In1 Y2 Zn1 (Amm2, orthorhombic) by hybrid DFT (HSE06) → theoretical energy gap 0.0 eV
Cd1 Mg1 S1 Te3 Zn2 (Pm, monoclinic) by DD-RSH-CAM → theoretical energy gap 2.1 eV
N3 Ta2 Ti1 (Amm2, orthorhombic) by PBEsol+DMFT → theoretical energy gap 0.0 eV
Hf1 Se2 Te2 Ti1 (P3m1, trigonal), on the lattice of HfZrSe2Te2 by hybrid DFT (HSE06) → theoretical energy gap 0.3 eV
CaInGe (C2/m), on the lattice of SrInGe by optB86b-vdW → theoretical energy gap 0.0 eV
As1 Se4 Y1 (P-1, triclinic), at 0.5 GPa by DD-PBE0 → theoretical energy gap 1.3 eV
Al4 Ge2 La1 Ni1 (R-3m, rhombohedral) by hybrid DFT (HSE06) → theoretical energy gap 0.0 eV
Al2 As5 B1 Ga2 (R3m, rhombohedral), +1.5% biaxial strain in the (10-10) plane, other dimensions held by DFT (r2SCAN) → theoretical energy gap 0.3 eV
Se1 Zn1 (P3m1, trigonal), +2% biaxial strain in the (0001) plane by r²SCANh → theoretical energy gap 2.3 eV; vs experiment: unstrained Se1 Zn1 (F-43m): band gap = 2.58 eV (298 K)
Ba3 Hf2 S4 Se4 Sr1 (P1, triclinic) by DFT (PBEsol) → theoretical energy gap 2.5 eV
Ca1 O2 Sr1 (P4/mmm, tetragonal) by vdW-DF-cx → theoretical energy gap 3.3 eV
Ga1 V1 Zr1 (P4/nmm, tetragonal) by DFT (r2SCAN) → theoretical energy gap 0.0 eV
Ag4Br3I (Pm-3m) by DFT (LDA) → theoretical energy gap 0.2 eV; vs experiment: AgBr0.75I0.25 (alloy, Fm-3m): band gap = 2.45 eV (4.2 K, analysis of the indirect optical absorption edge)
Cl8 Hg2 Pd1 Rb2 (C2/m, monoclinic), +2.25% shear strain between [010] and [001] by hybrid DFT (HSE06) → theoretical energy gap 3.4 eV
Ag1 As1 Na2 (Cmcm, orthorhombic) by hybrid DFT (HSE06) → theoretical energy gap 1.2 eV
Cu3Al (P63/mmc) by HISS+SOC → theoretical energy gap 0.0 eV
Ag1 Cu1 In2 Se4 (I-4, tetragonal), +3% shear strain between [001] and [100] by HISS → theoretical energy gap 1.3 eV; vs experiment: Ag1 Cu1 In2 Se4 (alloy, I-42d): band gap = 1.09 eV (film, 300 K, optical transmission)
Al3 Mg3 Pt1 Si2 (P-62m, hexagonal) by rSCAN → theoretical energy gap 0.0 eV
Ba3GeS5 (P-43m) by hybrid DFT (HSE06) → theoretical energy gap 3.5 eV; vs experiment: Ba3GeS5 (orthorhombic, Pnma): band gap = 3.0 eV (single crystal)
Mo7 Rh1 (P4/mmm, tetragonal) by mBEEF → theoretical energy gap 0.0 eV
AlB2P3 (P3m1), at 5 GPa by HSE03 → theoretical energy gap 0.0 eV
chalcopyrite MgSiP2 (I-42d), +1.5% shear strain between [100] and [001] by DSH → theoretical energy gap 2.2 eV; vs experiment: unstrained MgSiP2 (chalcopyrite, I-42d): band gap = 2.03 eV (298 K, pseudodirect, E perpendicular to c, photoconductivity)
CuPN2 (I-42d), -0.8% biaxial strain in the (110) plane by DFT (PBEsol) → theoretical energy gap 1.7 eV
Ba2CoO3 (Immm) by HISS (remark: doubtful) → theoretical energy gap 3.0 eV